Calculated properties

crystal	symmetry	case	method	remark	result	lab value
HfZrSi2	P21/m	+1% biaxial strain in the (001) plane, other dimensions held	WC	-	density of states within about 0.2 eV of the Fermi level 0.238 states/eV per atom; energy relative to the unstrained cell 3.900 meV/atom; mean in-plane stress, positive in tension 3.547 GPa	-
Co5Pt2Cu	No. 156	+1% isotropic strain within the (0001) plane	LDA	-	density of states within about 0.2 eV of the Fermi level 0.923 states/eV per atom; spin polarisation near the Fermi level -58.97 %; largest spin moment on one atom 1.824 μB	-
CsCl-type MnZn	-	+1.6% isotropic strain within the (001) plane	PW91	-	net magnetic moment 0.00 μB per atom	-
ordered Sc0.6Al0.4N	No. 139	-	HSE03	-	calculated smallest direct gap 1.208 eV	-
CeFeCoGe2	No. 119	-	revPBE	doubtful: it includes the strain energy of another functional's geometry	formation energy -0.48 eV per atom	-
TeMoO6	No. 127	-	GGA-PBEsol	-	calculated smallest direct gap 0.410 eV	-
PtCu3Sn4	P2/m	-	GGA-PBEsol	-	density of states within about 0.2 eV of the Fermi level 0.331 states/eV per atom	-
KAgMnS2	No. 119	-	GGA-PBE	not the ground state	net magnetic moment 1.00 μB per atom	-
In2GaAlSb4	Fmm2	-	MACE-MPA-0+D3(BJ) (machine-learned potential)	-	volume 31.6 Å³ per atom	-
PbTiO2Te	No. 107	at a pressure of 5 GPa	PBE+SOC	-	density of states within about 0.2 eV of the Fermi level 0.294 states/eV per atom	-
HfNbTi2O8	Pmmm	-3.6% biaxial strain in the (001) plane	GGA-PBEsol	-	volume 10.6 Å³ per atom	-
B2 ScRu	No. 221	+0.75% isotropic strain within the (001) plane	GGA-PBE	without LO-TO splitting	highest zone-center phonon frequency 207 cm⁻¹	-
Li2BiNbO6	No. 148	-	PET-OMat-S (machine-learned potential)	without LO-TO splitting	highest zone-center phonon frequency 725 cm⁻¹	-
TiSn2Si3O12	No. 3	-1% isotropic strain within the (100) plane	PET-MAD-S 1.6 (machine-learned potential)	-	energy relative to the unstrained cell 0.527 meV/atom; mean in-plane stress, positive in tension -0.545 GPa	-
Ba3SrO2Cl4	No. 8	-	MACE-MPA-0 (machine-learned potential)	-	volume 29.6 Å³ per atom	-
Nb4InC3	No. 194	under uniaxial strain of -0.8% in the [0001] direction	GGA-PBEsol	-	density of states within about 0.4 eV of the Fermi level 0.274 states/eV per atom; energy relative to the unstrained cell 0.862 meV/atom; uniaxial stress, positive in tension -2.600 GPa	-
LaFe2P2	No. 139	-	GGA-PBE	-	density of states within about 0.2 eV of the Fermi level 0.733 states/eV per atom	-
CsLuHf2O6	No. 25	-	GGA-PBEsol	-	hole mass (harmonic mean over directions) 1.248 m_e	-
L12 AuCu3	-	at the lattice parameters of PdCu3	r²SCAN	-	bulk modulus 205 GPa	unstrained AuCu3 (Pm-3m): bulk modulus 152 GPa
CoNi3B2	Fmm2	+1.5% biaxial strain in the (001) plane	GGA-PBEsol	-	density of states within about 0.2 eV of the Fermi level 0.712 states/eV per atom; spin polarisation near the Fermi level -15.77 %; largest spin moment on one atom 0.771 μB	-
K2ZnZrO4	No. 216	-	GGA-PBE	-	hole mass (harmonic mean over directions) 3.247 m_e	-
Mg2AsCl	No. 160	-1.5% isotropic strain within the (0001) plane	HSE	-	calculated band gap 0.61 eV	-
RuIr2Co2	No. 139	-	GGA-PBE	doubtful: it includes the strain energy of another functional's geometry	formation energy 0.04 eV per atom	-
ordered Zr0.5Ti0.5N	No. 187	starting from the P-6m2 structure	r²SCAN	-	density of states within about 0.2 eV of the Fermi level 0.278 states/eV per atom	-
SrPbZr2O6	No. 121	-	RPBE	-	calculated band gap 3.49 eV	-
ordered Al0.25Ga0.75P	No. 215	(001)-plane biaxial strain: +2.4%, cell clamped out of plane	GGA-PBEsol	-	calculated band gap 1.35 eV	-
half-Heusler YPdBi	-	-	MACE-MPA-0 (machine-learned potential)	-	longitudinal speed of sound in a polycrystal 3.637 km/s; transverse speed of sound in a polycrystal 1.874 km/s; elastic Debye temperature 212.4 K	-
Ba3SnO4	-	free-standing 2D crystal, +2% uniaxial strain along the shortest lattice vector	GGA-PBEsol	doubtful	electron affinity 2.85 eV	-
Hf2ZrS6	No. 164	under uniaxial strain of +1.5% in the [1-100] direction	PBE+D3(BJ)	-	static dielectric constant 32.9	-
ordered In0.5Ga0.5N	No. 8	-	GGA-PBEsol	-	mean electron effective mass 0.06 electron masses	-
ScZnAlO4	No. 160	-1.2% isotropic strain within the (0001) plane	r²SCAN	doubtful	hole mass (harmonic mean over directions) 1.833 m_e	-
RuCuNb2	P4/mmm	-	GGA-PBEsol	-	density of states within about 0.2 eV of the Fermi level 0.791 states/eV per atom; mean Fermi velocity 3.315 10⁵ m/s; shear modulus (Hill average) 53.78 GPa; Young's modulus (Hill average) 148.6 GPa; elastic constant C11 269.7 GPa; elastic constant C12 174.8 GPa	-